DFT results

- ordered Sc0.75In0.25N (Cmmm, no. 65): DFT-PBE crystallographic density D_x 5.324 g/cm3, average distance from each atom to its closest neighbor 2.256 Å
- alpha-PbCsCl3: DFT-PBEsol calculated bandgap energy 1.8 eV
- calcium sulfide CaS (Fm-3m, no. 225), with the lattice vectors of CaSe: DFT-PBE hole eff. mass (directional harmonic avg.) 0.547 m_0
- B2CSe (P3m1, no. 156): rev-vdW-DF2 lowest q = 0 optical phonon frequency ν_opt (minus sign if imaginary) 166.4 cm^-1
- ordered In0.25Ga0.75S (P3m1, no. 156): PET-OMAD-S+D3(BJ) (machine-learned potential) lowest q = 0 optical phonon frequency ν_opt (minus sign if imaginary) 25.51 cm^-1
- zinc-blende AlAs, at 4 GPa: PBE+D4 average volume per atom 22 Å³/atom; vs experiment: AlAs (F-43m) at ambient pressure: volume = 22.67 Å³/atom (diffraction)
- scandium bismuth iron oxide ScBi2FeO6 (R3, no. 146): DFT (r2SCAN) calculated bandgap energy 1.9 eV
- barium hafnium titanium oxide Ba3HfTi2O9 (Amm2, no. 38), [001] axis strained uniaxially by +1%: MACE-MPA-0 (machine-learned potential) average volume per atom 14 Å³/atom
- intermetallic MnCo (P4/mmm, no. 123), -2% biaxial strain parallel to (110): WC net magnetization 0.4 Bohr magnetons per atom
- hcp Cu (P63/mmc), -2.4% biaxial strain in the (11-20) plane: PET-OMat-S (machine-learned potential) (remark: without LO-TO splitting) ω_max(Γ) 266 cm^-1
- bismuth niobium oxide BiNbO4 (P-4m2, no. 115): MACE-MPA-0+D3(BJ) (machine-learned potential) (remark: without LO-TO splitting) ω_max(Γ) 625 cm^-1; vs experiment: BiNbO4 (Pnna): highest zone-centre phonon = 894 cm⁻¹ (powder, Raman scattering at room temperature)
- MoCoNi (P3m1): DFT-PBEsol cell length a 2.605 Å, lattice constant c 6.200 Å, crystallographic density D_x 9.734 g/cm3, average distance from each atom to its closest neighbor 2.505 Å
- CaF2 (Fm-3m), +1% uniaxial strain along [001], other dimensions held: MACE-MPA-0 (machine-learned potential) lowest q = 0 optical phonon frequency ν_opt (minus sign if imaginary) 203.8 cm^-1
- rhombohedral perovskite NbKO3: DFT-PBE formation energy per atom -2.6 eV/atom; vs experiment: NbKO3 (orthorhombic perovskite, Amm2): formation enthalpy = -2.769 eV/atom (powder, 298 K, oxide melt solution calorimetry with thermochemical cycle)
- Hf2Zr2SnO10 (R-3m): DFT (r2SCAN) electron effective mass 1.97 m_0
- orthorhombic NiGe (Pnma, no. 62): WC density of states within about 0.2 eV of the Fermi energy 0.330 states/eV per atom